Task: estimate the r2SCAN+SOC result for neutral La on the Ba site (La_Ba) in Ba3MgLa3Se8 (barium magnesium lanthanum selenide) (space group #166) (vs. pure elements, 30 atoms/cell) (remark: doubtful: it includes the strain energy of another functional's geometry).
Answer: E_f 0.40 eV

Q: What does r2SCAN+D3(BJ) give for SrBiAsS6 (space group #149)?
A: The V/N is 25.4 Å3/atom.

Q: What does HISS give for a film, in (100) orientation, of intermetallic Ca2MgPt2 (~9 Å thick, outermost Ca replaced by Ba)?
A: The vacuum work function is 2.35 eV.

Q: What does HSE06 give for the (100) surface of intermetallic ZrAu3 (space group #59) (film 7.2 angstroms in thickness)?
A: The vacuum work function is 4.51 eV.

Q: What does r2SCAN+rVV10+SOC give for the neutral H interstitial (H_i) in In3Te (indium telluride) (space group #166) (vs. pure elements, 28 atoms/cell)?
A: The E_f is 1.01 eV.

Task: estimate the HSE06 result for Sc6SiSe5 (space group #12).
Answer: D(E) averaged from about 0.4 eV below to about 0.4 eV above EF 0.371 states/eV per atom

Task: estimate the MACE-MPA-0 (machine-learned potential) result for intermetallic Ti2CrGa2 (space group #127).
Answer: V/N 15.8 Å3/atom

Q: What does rVV10 give for RuSe2 (space group C2/m)?
A: The V/N is 21.0 Å3/atom.
As measured, RuSe2 (Pa-3) has a volume of 17.42 Å³/atom (diffraction).

Task: estimate the r2SCAN result for the (11-20) surface of intermetallic HfPdNiAl (space group #187) (film 10.4 angstroms in thickness).
Answer: calculated bandgap 0.00 eV

Task: estimate the r2SCAN result for a neutral vacant Se site (Va_Se) (next to 4 Pb and 2 Sn) in Pb2SnS2Se (space group #6) (vs. pure elements, 24 atoms/cell).
Answer: E_f 2.24 eV

Q: What does r2SCAN+SOC give for Y5HfP6 (yttrium hafnium phosphide) (space group #12) (remark: doubtful: it includes the strain energy of another functional's geometry)?
A: The E_f is -1.81 eV per atom.

Q: What does HSE06+BSE give for NaLiN6 (sodium lithium nitride) (space group #10)?
A: The binding energy of the lowest zero-momentum exciton is 2.987 eV.